First-principles data

MnFe2CoNi8 (P4/mmm) was studied in MEAM (force field), where its bulk modulus B equals 183 GPa. As measured, WSe2 (P63/mmc) has a bulk modulus of 72 GPa. Within rVV10, 3R-WSe2 (R3m) is found to have a bulk modulus B of 51 GPa. Pt2Ni2GeSi3 (Pm) was studied in PET-OMat-S (machine-learned potential), where its bulk modulus B equals 157 GPa. In the lab, Ni (Fm-3m) shows a bulk modulus of 190.3 GPa (mean of published measurements). cubic Ni (Fm-3m) was studied in GGA-PBE, where its bulk modulus B equals 198 GPa. Within PET-OMat-S (machine-learned potential), monoclinic CoPd3GeSi3 (Pm) is found to have a bulk modulus B of 146 GPa. rhombohedral ordered AlAs0.5Sb0.5 (R3m) was studied in PET-MAD-S 1.6 (machine-learned potential), where its bulk modulus B equals 58 GPa. Within PET-MAD-S 1.6 (machine-learned potential), monoclinic Ag2In2SeS3 (C2) is found to have a bulk modulus B of 50 GPa. Within SevenNet-l3i5+D3(BJ) (machine-learned potential), trigonal ordered Na0.75Li0.25S (P-3m1) is found to have a bulk modulus B of 31 GPa.